Formula; Space group; Case; Functional; Remark; Result; observed
SnIn₃Cu; C2/m; -; r2SCAN; -; "Cu–Cu nearest-neighbor distance 2.52 Å; closest Cu–In contact distance 2.71 Å; closest Cu–Sn contact distance 2.72 Å; In–In nearest-neighbor distance 3.00 Å"; -
Au2Zn2Sb; I4/mmm; -; r2SCAN; -; "Au 5d partial density of states at the Fermi level per eV per Au atom 0.087; Zn 3d partial density of states at the Fermi level per eV per Zn atom 0.006; Sb 5s partial density of states at the Fermi level per eV per Sb atom 0.021; Sb 5p partial density of states at the Fermi level per eV per Sb atom 0.84"; -
AgCs₃Se; P2₁/m; -; r2SCAN with spin–orbit coupling; -; "energy separation of the spin-split valence bands 0.00 meV; spin-splitting parameter α of the valence band 0.00 eV Å; spin splitting of the conduction band 0.00 meV; conduction-band spin-splitting constant α 0.00 eV Å"; -
ScTeSe; Cmcm; -; r2SCAN+rVV10; -; ρ × λ (worst axis) 150 ×10⁻¹⁶ Ω m²; -
BaCu₂Ge₃O₉·H₂O; Cmcm; -; r2SCAN+U; -; ΔEf -1.75 eV atom⁻¹; -
DyRuSi; Pnma; -; r2SCAN; -; "real part of the dielectric constant at a wavelength of 633 nm 4.4; Im(ε) at 633 nm 19"; -
AuRu2O3F6; Cm; -; r2SCAN; -; Au atomic magnetic moment μ(Au) 0.54 μ_B; -
Sr4CuSn8; Pmm2; 119Sn Mössbauer spectrum; r2SCAN; -; average Mössbauer isomer shift (IS) referenced to CaSnO₃ or SnO₂ 2.21 mm/s; -
CrBiSbO₆; P4₂nm; -; r2SCAN+U; -; "number of electrons in occupied 5s states per Sb atom 0.7; occupied Sb 5s band centre relative to the VBM -9.27 eV; number of electrons in occupied 5p states per Sb atom 1.1; occupied Sb 5p band centre relative to the VBM -5.94 eV; number of electrons in occupied 2p states per O atom 5.0; occupied O 2p band centre relative to the VBM -3.81 eV"; -
PdHg₂TlBr₈; P1̄; -; r2SCAN+rVV10; -; electron effective mass m* 3.00 mₑ; -
Y₅GeSe₅; C2/m; -; r2SCAN+rVV10; -; ρ × λ (worst axis) 47.5 ×10⁻¹⁶ Ω m²; -
ZnZr₂As; P2₁/m; -; r2SCAN; -; mean interband ε″ (800–2500 nm) 23; -
C9H17NO2; P-1; -; r2SCAN+rVV10 shifted to the HSE06 gap; -; "threshold energy for direct absorption of 1 per micrometer 6.97 eV; computed excess of the optical onset over the energy gap 0.38 eV; threshold energy for direct absorption of 10 per micrometer 7.49 eV; direct optical absorption coefficient α at λ = 589 nm 0.00 per μm; theoretical maximum power conversion efficiency of a 0.5 μm thick solar cell from direct absorption 0.0 %"; -
BaCuZnGa; R3m; -; r2SCAN; -; "real part of the dielectric constant at a wavelength of 633 nm -6.1; Im(ε) at 633 nm 14"; -
Sm₂LaNa₃Se₆; C2/m; -; r2SCAN+rVV10; -; "effective mass of holes along c* 0.72 mₑ; b-axis hole effective mass 1.8 mₑ; a-axis hole effective mass 1.8 mₑ"; -
Ga₂PtPd₂Rh; Pmc2₁; -; r2SCAN; -; "mean Bader basin volume V_Bader of Rh 15.5 Å3; mean Bader basin volume V_Bader of Pd 15.7 Å3; mean Bader basin volume V_Bader of Pt 18.1 Å3; mean Bader basin volume V_Bader of Ga 10.8 Å3"; -
Au₁₀AgBa; Pmmm; -; r2SCAN; -; computed bandgap 0.00 eV; -
InZnCsCl₄; P2₁/m; -; r2SCAN+rVV10; -; elastic tensor component C46 0.2 GPa; -
Sc2Hf2Zr; R-3m; -; r2SCAN; -; "bare Drude plasma energy 3.04 eV; lowest bare plasma energy over all polarisations 2.09 eV; first (lowest) plasmon energy 15.18 eV; −ε1/ε2 at 633 nm 0.24; solar-weighted absorptance of an optically thick sample 40 %; luminous transmittance of a 10 nm thick film 31 %"; -
Ca3Pd4Ge4; I-43m; -; r2SCAN; -; ΔEf -0.70 eV atom⁻¹; -
Ga₄Pd₁₃Y₆; Im3̄m; -; r2SCAN; -; ΔEf -0.91 eV atom⁻¹; -
Li₂Cs₂SiS₄; P1̄; -; r2SCAN+rVV10; -; "closest Si–S contact distance 2.09 Å; closest Li–S contact distance 2.37 Å; closest Cs–S contact distance 3.40 Å"; -
Al₂CuPt₂CrTi₂; P4̄m2; -; r2SCAN; metallic, and in good metals electrons carry most of the heat; "Pugh ratio (K/G) 2.15; compressional wave velocity 5.59 km s⁻¹; vt 3.00 km s⁻¹; average sound velocity 3.35 km s⁻¹; Debye temperature θD 413 K; minimum lattice thermal conductivity κ_min 1.1 W/m-K"; -
Pt₄Hf₃Sc; Pm; -; r2SCAN; -; "mean Bader basin volume V_Bader of Sc 10.4 Å3; mean Bader basin volume V_Bader of Hf 13.4 Å3; mean Bader basin volume V_Bader of Pt 24.6 Å3"; -
Ba2ZnSn3; Fmmm; -; r2SCAN; -; "bare Drude plasma energy 2.97 eV; lowest bare plasma energy over all polarisations 1.28 eV; first (lowest) plasmon energy 10.48 eV; solar-weighted absorptance of an optically thick sample 54 %; luminous transmittance of a 10 nm thick film 28 %; width of the energy range where the principal components of Re ε differ in sign 0.00 eV"; -
NbRb₂Cl₆; I4/mmm; -; r2SCAN+rVV10; -; "m*_DOS (electrons) 3.0 mₑ; CB effective density of states at 300 K 1.3e+20 cm^-3; splitting between the lowest CB and the next like-spin CB 0.05 eV; effective hole mass 49 mₑ; density of states effective mass of holes 14 mₑ; Nv at 300 K 1.3e+21 cm^-3"; -
double perovskite NbLaCa₂O₆; -; -; r2SCAN; -; computed minimum direct band gap 4.02 eV; -
Co₂TlO₄; P2/m; -; r2SCAN+U; -; ΔEf -0.99 eV atom⁻¹; -
CaFe5O7; P21/m; -; r2SCAN+U; -; mean atomic volume 10.8 A^3/atom; CaFe5O7 (Cmcm): volume 10.59 Å³/atom (diffraction)
In₄Cu₂Sr₃; C2/m; -; r2SCAN; -; "mean atoms-in-molecules (AIM) charge on Sr 1.34 e; mean atoms-in-molecules (AIM) charge on Cu -0.66 e; mean atoms-in-molecules (AIM) charge on In -0.68 e"; -
CrPTe; P2₁3; -; r2SCAN; -; "shear elastic modulus 61.2 GPa; modulus of elasticity in tension 148 GPa; Poisson ratio 0.21; calculated density 5.74 g cm⁻³; bulk modulus (K) 83.5 GPa; AU 0.11"; -
VBe₂BaF₈; R3̄; -; r2SCAN+U; -; mean atomic volume 12.2 A^3/atom; -